[r2SCAN+D3(BJ)] triclinic H3S2 (P1), at p = 1.5 GPa (remark: without LO-TO splitting): highest-frequency Γ mode without LO–TO splitting = 2677 cm-1
[MACE-MPA-0 (machine-learned potential)] In3Ga5P2As6 (R3m), at 2 GPa (remark: without LO-TO splitting): highest-frequency Γ mode without LO–TO splitting = 353 cm-1
[rVV10] trigonal PtS3SeTi (P3m1), (0001) in-plane biaxial strain of +1.6%, no out-of-plane cell relaxation (remark: without LO-TO splitting): highest-frequency Γ mode without LO–TO splitting = 310 cm-1
[DFT (PBEsol)] SrO2 (Immm), at 7.5 GPa (remark: without LO-TO splitting): highest-frequency Γ mode without LO–TO splitting = 923 cm-1 [experiment: SrO2 (I4/mmm) at ambient pressure: highest zone-centre phonon = 865 cm⁻¹ (powder, Raman)]
[DFT (PBEsol)] AgZn2InSe4 (I-42m) (remark: without LO-TO splitting): highest-frequency Γ mode without LO–TO splitting = 219 cm-1
[r2SCAN meta-GGA] monoclinic AuGaSTe (Cc) (remark: without LO-TO splitting): highest-frequency Γ mode without LO–TO splitting = 378 cm-1
[r2SCAN meta-GGA] Co2PdSn4 (R-3m), +2.25% biaxial strain in the (0001) plane (remark: without LO-TO splitting): highest-frequency Γ mode without LO–TO splitting = 207 cm-1
[r2SCAN meta-GGA] tetragonal AsNbZr (I4/mmm), (001) biaxial strain, ε = +1.6% (remark: without LO-TO splitting): highest-frequency Γ mode without LO–TO splitting = 267 cm-1
[MACE-MPA-0+D3(BJ) (machine-learned potential)] Ba2LaTaO6 (R-3) (remark: without LO-TO splitting): highest-frequency Γ mode without LO–TO splitting = 755 cm-1
[DFT (PBEsol)] orthorhombic Ba2C3 (Pnnm) (remark: without LO-TO splitting): highest-frequency Γ mode without LO–TO splitting = 1676 cm-1
[DFT (PBEsol)] monoclinic MgS6V2 (C2/m), (001) biaxial strain, ε = +3% (remark: without LO-TO splitting): highest-frequency Γ mode without LO–TO splitting = 529 cm-1
[HSE06 hybrid DFT] rhombohedral BiNaTe2Zr2 (R-3m) (remark: without LO-TO splitting): highest-frequency Γ mode without LO–TO splitting = 198 cm-1